Q: What does r2SCAN give for the (211) surface of NaTe2 (I4/mcm)?
A: The specific surface energy is 0.1 J/m^2.

Task: estimate the r2SCAN result for FeNiP (P4/nmm).
Answer: mean atomic volume 11 Å³/atom

Q: What does r2SCAN give for EuRu2P2 (I4/mmm)?
A: The maximum local magnetic moment is 6.78 Bohr magnetons, the Js is 0.92 T, the abs(P(EF)) is 38 % and the energy of the lowest non-ferromagnetic order relative to the ferromagnetic state is 10 meV per magnetic atom.

Q: What does r2SCAN+U give for the (101) surface of Y2W2O7 (I4_1/a) (remark: may be polar)?
A: The specific surface energy is 1.3 J/m^2.

Q: What does r2SCAN give for Mg4Se3S (Pm-3m)?
A: The ion-clamped dielectric constant (r²SCAN) is 5.53.

Q: What does HSE06 give for LuWN3 (C2/c)?
A: The theoretical E_gap is 3.1 eV.

Q: What does HSE06 give for Ba2SrIn2O6 (I4/mmm)?
A: The formation enthalpy is -2.2 eV atom⁻¹.

Q: What does r2SCAN+rVV10 give for alpha-CuAlCl4?
A: The mean atomic volume is 23 Å³/atom.
Experiment gives CuAlCl4 (Pna21) a volume of 25.06 Å³/atom (293 K, diffraction).

Task: estimate the r2SCAN+rVV10 result for Cs2CaLu4Te8 (Pmma).
Answer: modulus of rigidity 22 GPa and Young's modulus E 54 GPa

Task: estimate the HSE06 result for Ba2CaB2N4 (C2/m).
Answer: theoretical band gap including spin-orbit coupling 3.20 eV

Q: What does r2SCAN give for Nb31VGe15B (P1)?
A: The mean atomic volume is 17 Å³/atom.

Task: estimate the r2SCAN result for AgHgCdTe3 (C2/m).
Answer: mean atomic volume 33 Å³/atom

Q: What does HSE06 give for Zn15GeSe16 (I-43m)?
A: The theoretical E_gap is 1.5 eV.

Task: estimate the r2SCAN result for Cs3NaW2S8 (P-3m1).
Answer: theoretical density 3.81 g/cc, formation energy ΔEcp relative to the most competing phases 7 meV atom⁻¹ and cohesive energy 4.21 eV atom⁻¹

Q: What does r2SCAN give for TiAs2O7 (P2_1/c)?
A: The bulk modulus is 36 GPa.

Task: estimate the r2SCAN result for the (211) surface of Ti4Re2OsPd (P4/mmm).
Answer: specific surface energy 2.9 J/m^2